Simulation summary

crystal, symmetry, case, measured, method, remark, result
hexagonal NiMnGe, "P63/mmc, no. 194", "at a (0001) biaxial strain of -2%, indices referred to the ordered structure's axes", "unstrained NiMnGe (Ni2In type, P63/mmc): a = 4.066, c = 5.392 Å", GGA-PBE, -, lattice parameter along the a axis 4.003 angstrom; unit cell dimension c 5.319 angstrom
orthorhombic CdSb2 (100), "Pna21, no. 33", 5.7 Å slab, -, r²SCAN, -, ionisation energy 4.76 eV
bcc Li (110), -, 7.3 Å slab, -, SevenNet-0 (machine-learned potential), -, surface formation energy 0.26 J/m^2
NiAl3, Cmmm, -, -, DFT-LDA, -, mean density of states in a window of roughly ±0.4 eV centred on E_F 0.416 states/eV per atom
orthorhombic Ti3WSi4, "Pmm2, no. 25", biaxial ε_∥ = -0.5% in (001) ∥ {10-10}_hex of the parent lattice, -, GGA-PBE, -, lattice parameter along the a axis 2.996 angstrom; lattice constant b 8.115 angstrom; unit cell dimension c 4.889 angstrom
cubic ZrCe3O8, "Pm-3m, no. 221", -, -, GGA-PBEsol, -, hole effective mass m_h* harmonically averaged over directions 2.287 m0; arithmetic mean of the Voigt and Reuss shear moduli 84.28 GPa; VRH Young's modulus 222.5 GPa; max. Γ phonon freq. (computed cell) 601.3 cm^-1; polycrystalline Poisson's ratio ν (Hill average) 0.320; polycrystalline longitudinal elastic wave velocity v_l 6.712 km s⁻¹
MgTe, -, "(10-10) thin film, slab thickness of about 12 Å", -, GGA-PBE, -, ionisation energy 5.81 eV
orthorhombic RuTiO4 (010), "Cmmm, no. 65", 13.3 Å slab, -, GGA-PBE, -, magnetic moment 0.22 μ_B/atom
Al2PSb, P3m1, -, -, GGA-PBEsol, -, atomic volume 24.6 Å³/atom
tetragonal ScLi (100), "P4/nmm, no. 129", 4.8 Å slab, -, GGA-PBEsol, -, theoretical band gap 0.00 eV
monoclinic WZnO4 (001), -, 9.8 Å slab, -, GGA-PBE, -, electron affinity 4.85 eV
rhombohedral C, "R-3m, no. 166", "two-dimensional structure, number of layers: 1", "C (graphene, P63/mmc): work function 4.5 eV (monolayer, UPS)", rev-vdW-DF2, doubtful, work function 4.39 eV
α-GeTe, R3m, "(11-20) surface, 4.2 Å film", -, r²SCAN, -, ionisation energy 4.74 eV
Ba2LaNbO6, C2/m, "(010) surface, 12.3 Å film", -, GGA-PBE, -, surface formation energy 0.91 J/m^2
rhombohedral Ti2CN (11-20), "R-3m, no. 166", 6.0 Å slab, -, GGA-PBEsol, doubtful: it includes the strain energy of another functional's geometry, surface formation energy 3.67 J/m^2
Al3Ga2P3As2, Cm, -, -, GGA-PBE, -, crystal density 3.511 g cm⁻³; average nearest-neighbour interatomic distance 2.403 angstrom; lattice parameter along the a axis 13.12 angstrom; lattice constant b 3.958 angstrom; unit cell dimension c 9.694 angstrom; β (conventional cell) 119.5 °
hexagonal RuMo (11-20), "P-6m2, no. 187", 8.2 Å slab, -, GGA-PBEsol, -, surface formation energy 2.95 J/m^2
L21 AlRu2Nb, -, "neutral niobium antisite on the ruthenium site (Nb(Ru)), 32-atom cell, μ_i = μ_i(pure element)", -, SCAN, doubtful: it includes the strain energy of another functional's geometry, ΔE_f 2.77 eV
BiTeI, P3m1, "neutral H interstitial, 27-atom cell", -, r2SCAN+D3(BJ), -, maximum atomic displacement in the host lattice 0.201 angstrom
tetragonal ordered CsCl0.5Br0.5, "P4/mmm, no. 123", "sulfur dopant on a bromine site (S(Br)), 12.5% S doping, +1.2% biaxial strain in the (001) plane", -, GGA-PBEsol, -, total magnetization of the cell 1 μB; maximum spin magnetic moment on a single atom 0.419 μB
cubic PtNa2H6 (110), "Fm-3m, no. 225", 10.2 Å slab, -, DFT-LDA, -, theoretical smallest valence-to-conduction band gap at the same k-point 3.474 eV
Cs2Pt3Se4, Fmmm, -, -, GGA-PBEsol, -, atomic volume 28.5 Å³/atom
Li2TaNbO6, R3, "W substituting for Nb, 1 in 4", -, r²SCAN, doubtful, total magnetization of the cell 0.333 μB; maximum spin magnetic moment on a single atom 0.118 μB
rhombohedral TiZrHfS6, "R3, no. 146", "two-dimensional structure, 2-layer slab", -, PBE+D3(BJ), -, electron affinity 5.56 eV